{"compound": "Co3Hf3Ge2Si", "space_group": "#11", "method": "PBE", "magnetic moment [Bohr magnetons per atom]": 0.03}
{"compound": "Pb2HgS2Te", "space_group": "P3m1", "method": "r²SCAN", "remark": "doubtful: the gap is so narrow that the bands may be crossed or inverted", "computed min. direct gap [eV]": 0.723}
{"compound": "trigonal Ge2Sb2Te5", "method": "rev-vdW-DF2", "cell length a [Å]": 4.276, "cell parameter along the c axis [Å]": 17.14, "density ρ [g/cm3]": 6.284, "mean distance to the closest neighbouring atom [Å]": 3.002, "minimum distance from Ge to its nearest neighbors [Å]": 2.987, "largest Ge–ligand distance in the first coordination shell [Å]": 3.010, "experimental value": "a = 4.225, c = 17.239 Å (hexagonal), density = 6.35 g/cm³ (trigonal, single crystal, X-ray density)"}
{"compound": "BP", "space_group": "P63/mmc", "method": "rVV10", "Hill shear modulus [GPa]": 46.53, "aggregate Young's modulus Y (VRH) [GPa]": 114.2, "single-crystal elastic constant C11 [GPa]": 393.5, "single-crystal elastic constant C12 [GPa]": 103.2, "single-crystal elastic constant C13 [GPa]": -0.68, "single-crystal elastic constant C33 [GPa]": 29.45, "experimental value": "BP (F-43m): shear modulus = 136 GPa, Young's modulus = 362 GPa (polycrystal, nanoindentation)"}
{"compound": "magnesium cadmium zinc selenide Mg2CdZnSe4", "space_group": "#6", "method": "PBEsol", "density ρ [g/cm3]": 4.385, "mean distance to the closest neighbouring atom [Å]": 2.513, "cell length a [Å]": 7.215, "length of lattice vector b [Å]": 4.170, "cell parameter along the c axis [Å]": 7.244, "conventional unit-cell parameter β [degrees]": 109.6}
{"compound": "tantalum vanadium oxide TaVO5", "space_group": "#11", "system": "biaxial ε∥ = +1%, (100) plane", "method": "PBE", "energy relative to the unstrained structure [meV/atom]": 2.956, "mean biaxial stress (tension positive) [GPa]": 3.801}
{"compound": "Co-Ni-Al compound CoNiAl2", "space_group": "#26", "method": "PBEsol", "ΔEf [eV/atom]": -0.48}
{"compound": "Zr-Zn compound ZrZn3", "space_group": "#221", "method": "LDA", "bulk modulus K [GPa]": 121}